Simulation summary

Compound; Space group; Case; expt.; Functional; Remark; Result
CoFe; Cmmm; +4.5% uniaxial strain along [100], other dimensions held; unstrained CoFe (Pm-3m): ordered moment = 2.9 μB (for Fe, ordered alloy, neutron diffraction and magnetometer); PBEsol; -; "density of states within about 0.2 eV of the Fermi level 0.902 states/eV per atom; mean Fermi velocity 3.612 10⁵ m/s; spin polarisation near the Fermi level -63.96 %; largest spin moment on one atom 2.625 μB; uniaxial stress, positive in tension 11.21 GPa"
H-phase Ti2CS; -; at 4 GPa; -; WC; -; density of states within about 0.2 eV of the Fermi level 0.257 states/eV per atom
WSiC2; P3m1; -; -; PBEsol; -; density of states within about 0.2 eV of the Fermi level 0.337 states/eV per atom
HfNb2CN2; P-3m1; -; -; r²SCAN; -; density of states within about 0.2 eV of the Fermi level 0.367 states/eV per atom
TiPtSSe3; P3m1; -; -; r2SCAN+D3(BJ); doubtful; density of states within about 0.2 eV of the Fermi level 0.187 states/eV per atom
KAg2BN2; I4/mmm; -; -; PBE; doubtful; density of states within about 0.2 eV of the Fermi level 0.076 states/eV per atom
nickel (Ni); -; -; shear modulus = 79 GPa (fcc, commercial purity), Young's modulus = 200 GPa (fcc), C11 = 248.1 GPa (fcc, 298 K); r²SCAN; -; "density of states within about 0.2 eV of the Fermi level 1.250 states/eV per atom; mean Fermi velocity 3.517 10⁵ m/s; spin polarisation near the Fermi level -77.08 %; shear modulus (Hill average) 109.1 GPa; Young's modulus (Hill average) 280.6 GPa; elastic constant C11 312.0 GPa"
LiIrAl2; Fm-3m; -; -; optB88-vdW; -; "density of states within about 0.2 eV of the Fermi level 0.391 states/eV per atom; mean Fermi velocity 7.774 10⁵ m/s"
MgAl5; P2/m; -; -; PBE; doubtful: the k-mesh, or the interpolation on it, may be too coarse; density of states within about 0.2 eV of the Fermi level 0.393 states/eV per atom
TaTiAl2; I4/mmm; -; -; WC; -; "density of states within about 0.2 eV of the Fermi level 0.635 states/eV per atom; mean Fermi velocity 3.906 10⁵ m/s"
Ta2AsP; Imm2; +0.75% uniaxial strain along [100]; -; PBEsol; doubtful; density of states within about 0.2 eV of the Fermi level 0.141 states/eV per atom
Co3PtSi4; R3; -; -; PBE; -; "density of states within about 0.2 eV of the Fermi level 0.431 states/eV per atom; shear modulus (Hill average) 81.59 GPa; Young's modulus (Hill average) 217.2 GPa; elastic constant C11 321.6 GPa; elastic constant C12 157.3 GPa; elastic constant C13 155.7 GPa"
FeNi; R-3m; -; FeNi (alloy, Fm-3m): ordered moment = 2.6 μB (for Fe, neutron diffuse scattering); LDA; -; "density of states within about 0.2 eV of the Fermi level 1.082 states/eV per atom; mean Fermi velocity 3.219 10⁵ m/s; spin polarisation near the Fermi level -27.60 %; largest spin moment on one atom 2.202 μB"
hexagonal silver oxide; P-3m1; on the lattice of Ag2F; -; LDA; -; "density of states within about 0.2 eV of the Fermi level 0.843 states/eV per atom; mean Fermi velocity 2.496 10⁵ m/s"
Ta2NbW3; Cmmm; -1% biaxial strain in the (001) plane; -; r²SCAN; -; "density of states within about 0.2 eV of the Fermi level 0.733 states/eV per atom; energy relative to the unstrained cell 3.024 meV/atom; mean in-plane stress, positive in tension -2.816 GPa"
PtSn4; Ccce; -; -; TPSS; -; density of states within about 0.2 eV of the Fermi level 0.336 states/eV per atom
Hf3TiC4; Pmmm; +2% biaxial strain in the (001) plane, other dimensions held; -; PBE; -; density of states within about 0.2 eV of the Fermi level 0.140 states/eV per atom
Mn3Ir3Sn2; P4mm; -; -; r²SCAN; -; "density of states within about 0.2 eV of the Fermi level 0.634 states/eV per atom; spin polarisation near the Fermi level -40.45 %; largest spin moment on one atom 3.426 μB"
Sn2Si3CGe4; R3m; +1.5% biaxial strain in the (0001) plane; -; PBEsol; -; "density of states within about 0.2 eV of the Fermi level 0.096 states/eV per atom; energy relative to the unstrained cell 4.916 meV/atom; mean in-plane stress, positive in tension 2.385 GPa"
Sn4SiGe3; Cm; -1.5% biaxial strain in the (001) plane; -; optB88-vdW; -; "density of states within about 0.2 eV of the Fermi level 0.100 states/eV per atom; energy relative to the unstrained cell 3.836 meV/atom; mean in-plane stress, positive in tension -1.393 GPa"
BaSrZrNbO6; P4mm; -2.4% biaxial strain in the (100) plane; -; PBE; -; "density of states within about 0.2 eV of the Fermi level 0.211 states/eV per atom; energy relative to the unstrained cell 19.34 meV/atom; mean in-plane stress, positive in tension -9.286 GPa"
Ag3SbTe4; Pm-3m; -; -; rSCAN; doubtful; density of states within about 0.2 eV of the Fermi level 0.447 states/eV per atom
Cu3Al; Pmmn; -3% biaxial strain in the (001) plane, other dimensions held; -; r²SCAN; -; "density of states within about 0.2 eV of the Fermi level 0.279 states/eV per atom; mean in-plane stress, positive in tension -12.15 GPa"
Mg2PbSbBr3; P4/mmm; at 0.5 GPa; -; RPBE; -; density of states within about 0.2 eV of the Fermi level 0.123 states/eV per atom